Calculated properties

DFT-r2SCAN gives an As-for-Te substitution in a sheet of Hf3S2Se2Te2 (sublattice concentration 1/6) a substitution energy of 0.9 eV. revPBE+D3(BJ) gives the (10-10) surface of Cu2InGaO4 (space group P-3m1) (8.2 Å film) an electron affinity of 4.4 eV. DFT-PBE gives RuFeNiAl (space group No. 216) a lattice constant a of 5.881 Å. PET-MAD-S 1.6+D3(BJ) (machine-learned potential) gives PbTiCl6 (space group No. 146) a shear modulus (Hill average) of 5.00 GPa, a Young's modulus (Hill average) of 13.36 GPa, an elastic constant C11 of 24.80 GPa, an elastic constant C12 of 15.31 GPa, an elastic constant C13 of 6.78 GPa and an elastic constant C33 of 18.65 GPa. r²SCAN+rVV10 gives Pt2SSe3 (space group No. 6) (remark: doubtful: it relaxed to a cell whose proportions differ from the given one's by over 8%) a density of states within about 0.4 eV of the Fermi level of 0.120 states/eV per atom. PBE+D3(BJ) predicts that an isolated sheet of InGaS2 (space group No. 160) (1L) (remark: doubtful) has an ionization energy of 6.2 eV. DFT-PBE predicts that MgCd2ZnO4 (space group Amm2) has a lattice constant a of 3.423 Å, a lattice constant b of 8.786 Å, a lattice constant c of 8.036 Å, a density of 5.201 g/cm³, a mean distance to the nearest neighbour of 2.040 Å and a mean distance from O to its 2 nearest neighbours of 2.004 Å. DFT-PBE gives the (010) surface of Hf4CN (space group Cmmm) (7.5 Å film) (remark: doubtful: it includes the strain energy of another functional's geometry) a surface energy of 2.2 J/m². DFT-PBEsol gives a neutral Bi vacancy defect in AgBiS2 (space group No. 166) (supercell of 28 atoms) a mean outward shift of the defect site's first shell of neighbours of 0.243 Å and a largest shift of a host atom of 0.292 Å. DFT-PBE predicts that a neutral In vacancy defect (10-fold site) in KCo2In9 (space group No. 191) (supercell of 24 atoms) has a density of states within about 0.4 eV of the Fermi level of 0.525 states/eV per atom. DFT-PBEsol predicts that the rutile-type ZrO2 (001) surface (d_slab = 6.5 Å) has a mean distance to the nearest neighbour of 1.950 Å, a distance between the film's outermost nuclei of 4.995 Å and a shortest distance between two atoms of 1.929 Å. PET-MAD-S 1.6 (machine-learned potential) gives WRuO4 (space group Cmmm) a shear modulus (Hill average) of 96.09 GPa and a Young's modulus (Hill average) of 253.6 GPa. MS2 predicts that the CaC2-type BaO2 (001) surface (d_slab = 10.4 Å) has an ionization energy of 4.6 eV. EAM (force field) predicts that L12 FeNi3 (space group No. 221) has a volume of 10 Å³ per atom. In the lab, it shows a volume of 11.14 Å³/atom (diffraction). PBE+D3(BJ) predicts that a Zn-for-Ga substitution (site 2 of 4) in Ga4SeS3 (space group No. 1) (sublattice concentration 1/16) has a substitution energy of 0.8 eV. DFT-PBEsol gives GeSn3Si2N8 (space group No. 6) an energy of mixing from GeSi5N8 and GeSn5N8 in the Pm structure of 67.39 meV/atom.